Simulation summary

r2SCAN run on Mg4GeSe3S2 (space group Cm) finished: volume = 19.9 Å³ per atom
HSE06 run on La2MgZnN (space group P4/mmm) finished: electronic DOS in a window of about ±0.4 eV centered on the Fermi energy = 0.528 states/eV per atom, shear modulus (VRH average) = 44.99 GPa, isotropic Young's modulus in the Voigt–Reuss–Hill (VRH) scheme = 110.8 GPa, elastic stiffness coefficient c11 = 138.3 GPa, elastic stiffness coefficient c12 = 33.73 GPa, elastic stiffness coefficient c13 = 42.13 GPa
PBEsol run on BSi2Sb (space group I-42d) (remark: without LO-TO splitting) finished: maximum zone-center phonon frequency (no LO-TO splitting) = 703 1/cm
HSE06 run on K2HfBr6 (potassium hexabromohafnate) (space group C2/m) (remark: doubtful: it includes the strain energy of another functional's geometry) finished: formation energy per atom = -1.82 eV/atom
PET-OMat-S (machine-learned potential) run on B2 CoGa (remark: without LO-TO splitting) finished: maximum zone-center phonon frequency (no LO-TO splitting) = 227 1/cm
r2SCAN run on SrLaPt2P2 (space group P-3m1) finished: electronic DOS in a window of about ±0.2 eV centered on the Fermi energy = 0.195 states/eV per atom
LDA run on MgZnS2 (space group I41/amd), in the MgCdS2 lattice finished: theoretical E_g^dir = 1.341 eV
r²SCAN+D3(BJ)-ATM run on Ca2MgN2 (space group C2/m), biaxial ε_∥ = -0.5%, (001) plane finished: theoretical E_g^dir = 0.605 eV
HISS run on RhIrCu4 (space group P4/mmm) finished: volume = 12.6 Å³ per atom
PBEsol run on Ru2AgCu3 (space group Amm2), at 6 GPa finished: lowest ω_opt(Γ) (< 0 if imaginary) = 68.40 1/cm
PBEsol run on cubic CsCdCl3 (space group Pm-3m), +4.5% biaxial strain in the (001) plane finished: theoretical E_g^dir = 1.994 eV; vs lab value: unstrained CsCdCl3 (P63/mmc): optical gap = 4.75 eV (optical absorption)
optB88-vdW run on TiNbVW (space group F-43m) finished: lowest ω_opt(Γ) (< 0 if imaginary) = 162.7 1/cm
PBEsol on HSE06 bands with spin–orbit coupling run on MgZn3O4 (space group P-43m), -4.5% [001] uniaxial strain finished: directionally averaged electron mobility at 300 K = 233.5 cm²/(V s), electron mobility along the stress direction at 300 K = 230.7 cm²/(V s), mean electron mobility transverse to the applied stress at 300 K = 234.9 cm²/(V s)
SCAN run on CaRhSi (space group P4/nmm) finished: electronic DOS in a window of about ±0.2 eV centered on the Fermi energy = 0.442 states/eV per atom
optB86b-vdW run on Mg2Zr2Cd (space group I4/mmm) finished: formation energy per atom = -0.04 eV/atom
MACE-MPA-0 (machine-learned potential) run on Sr3Ti2SnO9 (space group P-3m1) finished: elastic stiffness coefficient c44 = 98.10 GPa, Poisson's ratio (Voigt–Reuss–Hill average) = 0.252, isotropic aggregate V_P = 7.314 km s⁻¹, S-wave velocity of the polycrystalline material = 4.212 km s⁻¹, Debye characteristic temperature from elastic data = 596.3 K